Relaxed structures from a DFT study of Zn on Dy's site in Dy2O3 (Ia-3)

They can include metastable forms and reference structures, such as a clean host or a free molecule. Learned potentials proposed many of the starting structures, and made any amorphous part.

A periodic cell (Dy31O48Zn, charge -1), relaxed in DD-RSH-CAM with forces of up to 0.12 eV/Å left:
80
Lattice="0 0 -10.5989 0 10.5989 0 10.5989 0 0" pbc="T T T"
Zn 0.015 0.034 -10.57
Dy 8.003 2.257 -10.591
Dy 2.624 2.965 -10.594
O 6.806 3.919 -9.561
O 1.493 6.685 -9.565
O 9.123 9.239 -9.596
O 3.821 1.38 -9.549
O 9.604 1.466 -9.245
O 1.051 3.822 -9.221
O 6.352 6.803 -9.237
O 4.244 9.113 -9.231
O 6.683 1.037 -9.105
O 3.929 4.253 -9.097
O 9.23 6.354 -9.113
O 1.35 9.614 -9.145
Dy 5.312 2.647 -8.295
Dy 0.009 8.008 -8.347
Dy 2.963 0.007 -7.976
Dy 2.304 5.315 -7.954
Dy 7.617 5.299 -7.965
Dy 8.338 10.587 -8.005
Dy 0.004 2.627 -7.634
Dy 5.297 7.961 -7.621
O 1.378 1.052 -6.779
O 9.231 4.245 -6.806
O 3.928 6.353 -6.797
O 6.678 9.557 -6.81
O 4.253 1.505 -6.669
O 6.353 3.805 -6.673
O 1.038 6.808 -6.684
O 9.563 9.104 -6.685
O 9.109 1.37 -6.356
O 6.792 6.67 -6.358
O 3.794 9.233 -6.358
O 1.504 3.932 -6.347
Dy 10.597 0 -5.301
Dy 2.646 2.304 -5.286
Dy 7.959 2.981 -5.301
Dy 5.299 5.3 -5.301
Dy 10.596 5.299 -5.303
Dy 2.635 7.617 -5.304
Dy 7.95 8.292 -5.315
Dy 5.297 10.597 -5.302
O 9.09 6.663 -4.26
O 1.488 9.23 -4.253
O 6.801 1.364 -4.248
O 3.804 3.928 -4.247
O 1.035 1.494 -3.915
O 9.557 3.789 -3.921
O 4.242 6.793 -3.932
O 6.342 9.093 -3.936
O 3.917 1.039 -3.793
O 6.667 4.243 -3.807
O 1.364 6.351 -3.802
O 9.218 9.546 -3.825
Dy 5.297 2.635 -2.983
Dy 10.592 7.971 -2.97
Dy 8.291 5.285 -2.651
Dy 2.253 0.006 -2.594
Dy 2.979 5.299 -2.641
Dy 7.634 10.591 -2.627
Dy 10.584 2.592 -2.26
Dy 5.286 7.951 -2.31
O 9.236 1.003 -1.472
O 1.368 4.241 -1.492
O 6.664 6.343 -1.508
O 3.919 9.565 -1.498
O 6.352 1.489 -1.371
O 4.243 3.795 -1.368
O 9.545 6.775 -1.384
O 1.021 9.106 -1.378
O 6.775 9.218 -1.055
O 1.457 1.348 -0.988
O 9.102 3.917 -1.037
O 3.791 6.679 -1.044
Dy 5.299 0 -0.003
Dy -0.001 5.3 -0.003
Dy 5.298 5.299 -0.003
Dy 7.973 7.634 -0.01
Dy 2.595 8.339 -0.015

A periodic cell (Dy31O48Zn, charge -2, net moment 1 μB), relaxed in DD-RSH-CAM:
80
Lattice="0 0 -10.5989 0 10.5989 0 10.5989 0 0" pbc="T T T"
Dy 2.597 2.95 -10.525
Zn 0.556 0.548 -10.054
O 3.919 1.379 -9.608
O 6.807 3.907 -9.58
O 1.494 6.697 -9.557
O 8.92 9.097 -9.402
O 9.567 1.461 -9.26
O 1.002 3.91 -9.222
O 6.32 6.767 -9.244
O 4.252 9.123 -9.224
O 6.706 1.043 -9.115
O 3.922 4.247 -9.096
O 9.226 6.305 -9.127
O 1.349 9.558 -9.14
Dy 5.328 2.64 -8.318
Dy 10.557 7.994 -8.344
Dy 2.958 0.076 -8.014
Dy 2.292 5.319 -7.961
Dy 7.619 5.279 -7.978
Dy 8.304 10.58 -7.98
Dy 0.084 2.587 -7.65
Dy 5.293 7.957 -7.63
O 9.237 4.221 -6.829
O 3.929 6.349 -6.806
O 6.662 9.549 -6.802
O 1.387 0.993 -6.69
O 4.256 1.504 -6.688
O 6.357 3.795 -6.681
O 1.029 6.797 -6.694
O 9.572 9.097 -6.644
O 9.132 1.377 -6.357
O 1.514 3.913 -6.353
O 6.792 6.656 -6.371
O 3.78 9.229 -6.38
Dy 2.648 2.282 -5.282
Dy 7.965 2.97 -5.316
Dy 5.295 5.286 -5.314
Dy 10.587 5.285 -5.335
Dy 2.631 7.61 -5.322
Dy 7.946 8.277 -5.32
Dy 5.273 10.578 -5.315
Dy 10.579 10.594 -5.271
O 6.775 1.356 -4.29
O 3.803 3.919 -4.252
O 9.077 6.635 -4.291
O 1.483 9.217 -4.296
O 6.318 9.068 -3.966
O 1.052 1.484 -3.903
O 9.558 3.798 -3.947
O 4.239 6.783 -3.945
O 3.915 1.02 -3.803
O 6.665 4.23 -3.817
O 1.365 6.311 -3.834
O 9.201 9.511 -3.807
Dy 5.287 2.622 -2.99
Dy 0.004 7.936 -2.998
Dy 8.286 5.28 -2.663
Dy 7.611 10.594 -2.665
Dy 2.979 5.285 -2.644
Dy 2.265 10.548 -2.606
Dy 10.588 2.62 -2.305
Dy 5.29 7.937 -2.324
O 9.104 1.199 -1.69
O 1.386 4.243 -1.478
O 6.644 6.31 -1.533
O 1.208 8.911 -1.504
O 3.965 9.562 -1.504
O 6.313 1.473 -1.383
O 4.23 3.772 -1.372
O 9.519 6.793 -1.408
O 3.807 6.653 -1.052
O 6.802 9.193 -1.09
O 1.471 1.341 -1.043
O 9.105 3.956 -1.038
Dy 8.003 2.256 -0.052
Dy 0.004 5.33 -0.031
Dy 5.295 5.265 -0.023
Dy 7.945 7.603 -0.006
Dy 2.629 8.295 -0.021
Dy 5.338 10.569 -0.006

A periodic cell (Dy31O48Zn, charge -3), relaxed in DD-RSH-CAM:
80
Lattice="0 0 -10.5989 0 10.5989 0 10.5989 0 0" pbc="T T T"
Dy 2.588 2.933 -10.559
Dy 7.952 7.619 -10.593
Dy 2.613 8.281 -10.588
Zn 0.618 0.629 -9.978
O 3.901 1.393 -9.597
O 6.771 3.919 -9.584
O 1.482 6.622 -9.601
O 8.966 9.127 -9.415
O 1.012 3.886 -9.21
O 6.328 6.773 -9.235
O 4.307 9.115 -9.247
O 6.638 1.003 -9.127
O 9.296 1.688 -9.115
O 3.923 4.25 -9.091
O 9.197 6.281 -9.136
O 1.511 9.259 -8.883
Dy 5.317 2.626 -8.325
Dy 10.545 7.941 -8.304
Dy 2.94 0.044 -8.024
Dy 8.291 0.006 -7.997
Dy 2.284 5.306 -7.977
Dy 7.61 5.262 -7.978
Dy 0.05 2.581 -7.664
Dy 5.296 7.965 -7.629
O 9.231 4.242 -6.803
O 3.929 6.343 -6.817
O 6.67 9.547 -6.8
O 1.399 1.006 -6.713
O 4.259 1.511 -6.686
O 6.351 3.785 -6.678
O 1.024 6.756 -6.68
O 9.544 9.077 -6.646
O 1.518 3.913 -6.351
O 6.793 6.65 -6.363
O 3.809 9.223 -6.358
O 9.119 1.354 -6.309
Dy 2.634 2.275 -5.293
Dy 7.973 2.972 -5.311
Dy 5.289 5.283 -5.32
Dy 10.596 5.271 -5.318
Dy 2.63 7.603 -5.342
Dy 7.948 8.277 -5.313
Dy 5.29 10.588 -5.328
Dy 10.589 10.574 -5.306
O 6.781 1.366 -4.281
O 3.793 3.923 -4.257
O 9.086 6.64 -4.281
O 1.473 9.19 -4.318
O 1.008 1.474 -3.977
O 4.245 6.787 -3.951
O 6.329 9.078 -3.959
O 9.555 3.801 -3.94
O 3.928 1.016 -3.841
O 6.656 4.237 -3.816
O 1.373 6.32 -3.829
O 9.212 9.511 -3.802
Dy 5.269 2.622 -2.997
Dy 0.016 7.944 -2.981
Dy 7.628 0.009 -2.658
Dy 8.284 5.286 -2.661
Dy 2.302 10.537 -2.655
Dy 2.979 5.291 -2.635
Dy 0.018 2.606 -2.322
Dy 5.295 7.942 -2.322
O 9.139 1.185 -1.645
O 1.362 4.297 -1.49
O 6.649 6.32 -1.524
O 1.196 8.953 -1.472
O 3.962 9.539 -1.522
O 6.294 1.467 -1.41
O 4.252 3.801 -1.378
O 9.518 6.798 -1.398
O 1.712 1.5 -1.333
O 9.086 3.953 -1.065
O 3.81 6.662 -1.053
O 6.809 9.204 -1.091
Dy 7.956 2.293 -0.064
Dy 5.281 5.283 -0.012
Dy 10.583 5.294 -0.021
Dy 5.306 10.581 -0.027

A periodic cell (Dy31O48Zn, net moment 1 μB), relaxed in DD-RSH-CAM with forces of up to 0.12 eV/Å left:
80
Lattice="0 0 -10.5989 0 10.5989 0 10.5989 0 0" pbc="T T T"
Dy 8.023 2.227 -10.595
Dy 2.64 2.986 -10.594
O 3.825 1.378 -9.556
O 6.824 3.912 -9.566
O 1.501 6.683 -9.548
O 8.963 9.161 -9.496
O 9.653 1.299 -9.274
O 1.032 3.813 -9.227
O 6.321 6.777 -9.25
O 4.227 9.108 -9.237
O 1.319 9.622 -9.155
O 6.696 1.037 -9.094
O 3.929 4.247 -9.092
O 9.213 6.461 -9.104
Dy 5.319 2.646 -8.295
Dy 0.075 7.984 -8.285
Dy 2.97 0.01 -7.973
Dy 7.617 5.301 -7.963
Dy 8.286 0.05 -7.878
Dy 2.313 5.298 -7.948
Dy 0.021 2.61 -7.643
Dy 5.279 7.951 -7.622
O 1.379 1.043 -6.78
O 9.243 4.244 -6.83
O 3.921 6.344 -6.791
O 6.659 9.549 -6.794
O 4.258 1.499 -6.675
O 6.357 3.812 -6.679
O 1.048 6.806 -6.677
O 9.545 9.114 -6.696
O 1.496 3.916 -6.359
O 6.786 6.669 -6.366
O 3.784 9.228 -6.359
O 9.12 1.39 -6.34
Dy 2.656 2.304 -5.295
Dy 7.951 2.993 -5.303
Dy 0.002 5.29 -5.298
Dy 5.298 5.295 -5.3
Dy 2.647 7.611 -5.289
Dy 7.942 8.277 -5.304
Dy 0.017 10.597 -5.286
Dy 5.285 10.593 -5.29
O 6.81 1.361 -4.259
O 3.806 3.924 -4.253
O 9.098 6.659 -4.259
O 1.493 9.226 -4.238
O 1.043 1.498 -3.921
O 9.557 3.792 -3.927
O 4.247 6.793 -3.932
O 6.343 9.091 -3.927
O 3.923 1.043 -3.791
O 6.674 4.241 -3.811
O 1.362 6.353 -3.797
O 9.224 9.537 -3.835
Dy 5.308 2.636 -2.986
Dy 10.59 7.977 -2.96
Dy 8.302 5.267 -2.663
Dy 2.274 0.013 -2.621
Dy 2.981 5.296 -2.648
Dy 7.645 10.589 -2.636
Dy 10.594 2.617 -2.275
Dy 5.27 7.949 -2.317
O 9.266 1.008 -1.488
O 1.365 4.268 -1.481
O 6.644 6.314 -1.528
O 3.914 9.56 -1.498
O 6.375 1.483 -1.367
O 4.24 3.785 -1.376
O 9.536 6.763 -1.387
O 0.967 9.184 -1.336
O 1.508 1.389 -1.023
O 9.11 3.91 -1.023
O 3.78 6.675 -1.047
O 6.793 9.206 -1.045
Zn 0.227 0.162 -0.052
Dy 7.882 7.527 -0.084
Dy 0.004 5.306 -0.002
Dy 5.278 5.27 -0.005
Dy 2.594 8.341 -0.021
Dy 5.302 10.595 0.001

A periodic cell (Dy31O48Zn, charge +1, net moment 2 μB), relaxed in HSE06:
80
Lattice="0 0 -10.5989 0 10.5989 0 10.5989 0 0" pbc="T T T"
Dy 7.991 2.255 -10.59
Dy 2.645 2.997 -10.587
Dy 2.716 8.275 -10.594
Zn 0.164 0.395 -10.505
O 3.82 1.376 -9.567
O 6.822 3.92 -9.563
O 1.514 6.694 -9.547
O 8.946 9.172 -9.471
O 1.264 9.668 -9.351
O 9.605 1.392 -9.216
O 1.024 3.813 -9.226
O 6.309 6.785 -9.249
O 4.233 9.11 -9.219
O 6.685 1.046 -9.088
O 3.925 4.257 -9.099
O 9.223 6.459 -9.098
Dy 5.306 2.655 -8.296
Dy 0.062 7.995 -8.32
Dy 2.968 0.029 -7.989
Dy 7.606 5.309 -7.958
Dy 8.271 0.056 -7.861
Dy 2.311 5.303 -7.946
Dy 0.016 2.634 -7.612
Dy 5.283 7.944 -7.608
O 1.368 1.014 -6.797
O 9.229 4.245 -6.832
O 3.915 6.35 -6.789
O 6.652 9.555 -6.789
O 4.241 1.482 -6.693
O 6.346 3.805 -6.679
O 1.036 6.831 -6.687
O 9.565 9.118 -6.702
O 1.499 3.922 -6.355
O 6.784 6.671 -6.36
O 3.753 9.238 -6.363
O 9.126 1.383 -6.304
Dy 2.657 2.309 -5.308
Dy 7.943 2.994 -5.297
Dy 5.293 5.294 -5.306
Dy 10.593 5.283 -5.325
Dy 2.645 7.611 -5.286
Dy 7.934 8.287 -5.322
Dy 0.015 10.597 -5.271
Dy 5.283 10.588 -5.292
O 6.805 1.357 -4.259
O 3.807 3.917 -4.262
O 9.081 6.649 -4.273
O 1.505 9.216 -4.136
O 1.056 1.505 -3.921
O 9.559 3.787 -3.931
O 4.24 6.79 -3.935
O 6.347 9.093 -3.933
O 3.926 1.048 -3.793
O 6.668 4.246 -3.807
O 1.349 6.324 -3.819
O 9.22 9.528 -3.834
Dy 5.316 2.641 -2.987
Dy 10.528 7.89 -3.035
Dy 2.979 5.28 -2.662
Dy 8.289 5.254 -2.661
Dy 2.327 0.069 -2.621
Dy 7.651 10.593 -2.634
Dy 10.584 2.624 -2.284
Dy 5.287 7.945 -2.336
O 1.358 4.255 -1.486
O 6.653 6.318 -1.53
O 3.926 9.552 -1.496
O 9.288 0.985 -1.435
O 6.375 1.487 -1.367
O 4.239 3.776 -1.379
O 9.54 6.78 -1.388
O 1.076 9.039 -1.403
O 3.8 6.653 -1.059
O 6.8 9.213 -1.053
O 1.494 1.367 -1.003
O 9.105 3.916 -1.025
Dy 7.875 7.544 -0.073
Dy 5.32 0.006 0.001
Dy 0.003 5.306 -0.001
Dy 5.294 5.26 -0.014

A periodic cell (Dy31O48Zn, charge +1, net moment 2 μB), relaxed in DD-RSH-CAM with forces of up to 0.17 eV/Å left:
80
Lattice="0 0 -10.5989 0 10.5989 0 10.5989 0 0" pbc="T T T"
Dy 5.305 0 -10.588
Dy 7.978 2.278 -10.593
Dy 2.641 2.977 -10.583
Dy 2.689 8.271 -10.567
Zn 0.047 0.385 -10.524
O 9.195 9.343 -9.735
O 6.807 3.921 -9.553
O 3.813 1.367 -9.55
O 1.513 6.679 -9.534
O 1.162 9.624 -9.332
O 9.582 1.51 -9.21
O 1.051 3.819 -9.219
O 6.335 6.806 -9.245
O 4.193 9.107 -9.205
O 6.693 1.026 -9.096
O 3.933 4.245 -9.094
O 9.221 6.409 -9.114
Dy 5.309 2.642 -8.29
Dy 0.03 7.93 -8.297
Dy 2.943 0.028 -7.974
Dy 7.603 5.305 -7.952
Dy 8.333 0.058 -7.92
Dy 2.328 5.296 -7.939
Dy 0.016 2.654 -7.61
Dy 5.287 7.953 -7.609
O 1.359 1.026 -6.786
O 9.224 4.247 -6.814
O 3.923 6.36 -6.78
O 6.676 9.567 -6.813
O 4.226 1.471 -6.696
O 6.343 3.801 -6.671
O 1.045 6.821 -6.675
O 9.557 9.116 -6.724
O 6.78 6.676 -6.359
O 3.764 9.243 -6.356
O 9.11 1.368 -6.33
O 1.51 3.927 -6.347
Dy 2.656 2.312 -5.302
Dy 7.942 2.984 -5.295
Dy 0.001 5.269 -5.318
Dy 5.295 5.299 -5.298
Dy 2.653 7.614 -5.279
Dy 7.928 8.298 -5.33
Dy 0.007 10.597 -5.276
Dy 5.298 10.595 -5.301
O 3.809 3.918 -4.251
O 9.076 6.643 -4.288
O 6.806 1.357 -4.243
O 1.494 9.213 -4.139
O 1.057 1.499 -3.92
O 9.555 3.784 -3.929
O 4.246 6.79 -3.915
O 6.343 9.098 -3.922
O 3.925 1.048 -3.795
O 6.668 4.244 -3.806
O 1.354 6.322 -3.817
O 9.213 9.528 -3.844
Dy 10.517 7.879 -3.066
Dy 5.314 2.641 -2.981
Dy 8.287 5.256 -2.663
Dy 2.324 0.071 -2.627
Dy 2.982 5.279 -2.649
Dy 7.651 10.59 -2.618
Dy 10.584 2.619 -2.286
Dy 5.289 7.946 -2.314
O 1.368 4.231 -1.485
O 6.679 6.336 -1.5
O 3.906 9.54 -1.483
O 9.274 1.006 -1.437
O 6.353 1.471 -1.363
O 4.243 3.784 -1.369
O 9.556 6.77 -1.398
O 1.068 9.007 -1.427
O 1.464 1.332 -0.984
O 9.107 3.922 -1.036
O 3.799 6.662 -1.041
O 6.81 9.214 -1.004
Dy 7.927 7.542 -0.066
Dy 0.011 5.289 -0.002
Dy 5.294 5.271 0.001

A periodic cell (Dy31O48Zn, charge -3), relaxed in r2SCAN with forces of up to 0.11 eV/Å left:
80
Lattice="0 0 -10.5989 0 10.5989 0 10.5989 0 0" pbc="T T T"
Dy 2.592 2.933 -10.566
Dy 7.956 7.622 -10.594
Dy 2.604 8.279 -10.586
Zn 0.661 0.673 -9.934
O 3.893 1.39 -9.599
O 6.763 3.916 -9.586
O 1.482 6.614 -9.596
O 8.957 9.122 -9.403
O 1.011 3.881 -9.212
O 6.326 6.772 -9.238
O 4.309 9.113 -9.247
O 6.63 1.007 -9.127
O 9.284 1.707 -9.104
O 3.921 4.251 -9.096
O 9.19 6.275 -9.135
O 1.52 9.248 -8.869
Dy 5.306 2.625 -8.325
Dy 10.539 7.942 -8.306
Dy 2.94 0.035 -8.021
Dy 8.287 0.012 -8.002
Dy 2.285 5.296 -7.974
Dy 7.6 5.259 -7.977
Dy 0.044 2.584 -7.664
Dy 5.299 7.965 -7.628
O 9.225 4.248 -6.799
O 3.932 6.338 -6.819
O 6.67 9.547 -6.801
O 1.397 1.004 -6.719
O 4.258 1.505 -6.689
O 6.346 3.783 -6.677
O 1.022 6.751 -6.683
O 9.544 9.079 -6.643
O 6.792 6.649 -6.359
O 3.811 9.216 -6.351
O 9.122 1.356 -6.304
O 1.511 3.911 -6.35
Dy 2.636 2.276 -5.303
Dy 7.97 2.972 -5.311
Dy 5.289 5.281 -5.317
Dy 10.597 5.269 -5.316
Dy 2.631 7.593 -5.344
Dy 7.946 8.279 -5.308
Dy 5.292 10.589 -5.333
Dy 10.591 10.575 -5.303
O 6.781 1.363 -4.281
O 3.789 3.924 -4.263
O 9.09 6.641 -4.286
O 1.475 9.183 -4.323
O 1.013 1.474 -3.985
O 4.248 6.787 -3.952
O 6.323 9.082 -3.959
O 9.554 3.8 -3.941
O 3.926 1.014 -3.846
O 6.659 4.241 -3.816
O 1.373 6.318 -3.829
O 9.213 9.514 -3.803
Dy 5.266 2.626 -3.01
Dy 0.016 7.946 -2.979
Dy 7.633 0.007 -2.654
Dy 8.288 5.293 -2.661
Dy 2.301 10.533 -2.654
Dy 2.983 5.292 -2.636
Dy 0.022 2.599 -2.325
Dy 5.3 7.938 -2.321
O 9.135 1.196 -1.652
O 1.363 4.3 -1.489
O 6.649 6.315 -1.519
O 1.205 8.947 -1.477
O 3.967 9.538 -1.52
O 6.288 1.468 -1.419
O 4.257 3.802 -1.385
O 9.522 6.799 -1.397
O 1.727 1.51 -1.344
O 9.088 3.956 -1.064
O 3.809 6.662 -1.051
O 6.806 9.204 -1.088
Dy 7.955 2.291 -0.069
Dy 5.277 5.282 -0.014
Dy 10.584 5.298 -0.02
Dy 5.307 10.582 -0.024
